rock-salt aluminium nitride, nitrogen-site chlorine (Cl_N), 3.7% Cl doping by DD-r2SCANH → calculated widest gap near the Fermi level 4.723 eV, calculated gap between filled and empty levels 0.945 eV, net spin moment of the cell 2 μB, largest spin moment on one atom 0.270 μB [measured: undoped AlN (phase not stated): band gap 6.2 eV (298 K, second group's measurement, ±0.1 eV, optical absorption)]
chalcopyrite AIS (space group No. 122) by HSE → calculated widest gap near the Fermi level 1.502 eV, calculated gap between filled and empty levels 1.502 eV [measured: band gap 1.87 eV (tetragonal chalcopyrite)]
Ag2ZnSiO4 (space group No. 7), silicon-site lead (Pb_Si), on 1 of 4 sublattice sites by DD-PBE0 (remark: doubtful) → calculated widest gap near the Fermi level 1.857 eV
RuSi4P4 (space group No. 1), phosphorus-site tin (Sn_P) (site 4 of 4), on 1 of 24 sublattice sites by optB88-vdW → calculated widest gap near the Fermi level 1.089 eV, calculated gap between filled and empty levels 0.000 eV [measured: undoped RuSi4P4 (P1): optical gap 1.9 eV (at an unstated temperature, by diffuse reflectance)]
α-NiMoO4 (space group C2/m), Sb substituting for Ni (site 2 of 2), 1 in 4 by HISS (remark: doubtful) → calculated widest gap near the Fermi level 1.434 eV [measured: undoped NiMoO4 (monoclinic alpha-NiMoO4, C2/m): band gap 2.35 eV (powder, UV-Vis absorption)]
W2VReS8 (space group Pmm2), neutral S interstitial, 24-atom cell by HSE06+D3(BJ) (remark: doubtful: the cells may differ in a second way, such as a distortion that only some of them made, so their differences needn't come from the stated change) → calculated widest gap near the Fermi level 0.411 eV, calculated gap between filled and empty levels 0.411 eV
Cu2CdSiS2Se2 (space group No. 5), cadmium-site bismuth (Bi_Cd), on 1 of 4 sublattice sites by HSE (remark: doubtful: the k-mesh, or the interpolation on it, may be too coarse) → calculated widest gap near the Fermi level 0.815 eV, net spin moment of the cell 0.500 μB, largest spin moment on one atom 0.147 μB
K3BP2 (space group C2/c), Se substituting for P, 1 in 8 by HSE → calculated widest gap near the Fermi level 1.115 eV, calculated gap between filled and empty levels 0.887 eV, net spin moment of the cell 1 μB, largest spin moment on one atom 0.215 μB
copper(I) tetracyanoborate (space group No. 215), copper-site tungsten (W_Cu), on 1 of 4 sublattice sites by GGA-PBEsol → calculated widest gap near the Fermi level 1.073 eV, calculated gap between filled and empty levels 0.000 eV
germanium(IV) sulfide (space group No. 122) by vdW-DF3-opt2 (remark: doubtful: it relaxed to a cell whose proportions differ from the given one's by over 8%) → calculated widest gap near the Fermi level 2.096 eV, calculated gap between filled and empty levels 2.096 eV [measured: GeS2 (amorphous, glass): optical gap 3.2 eV (approximate)]
C3A (space group No. 139), oxygen-site phosphorus (P_O) (next to 1 Al), on 1 of 30 sublattice sites by CAM-B3LYP (remark: doubtful: the run may have ended in a false, metastable or unconverged electronic or spin state) → calculated widest gap near the Fermi level 3.954 eV, calculated gap between filled and empty levels 0.000 eV
Cd3Zn2S2Te3 (space group No. 44), neutral cadmium vacancy (V_Cd) (site 1 of 3), supercell of 30 atoms by HSE → calculated widest gap near the Fermi level 1.151 eV, calculated gap between filled and empty levels 1.151 eV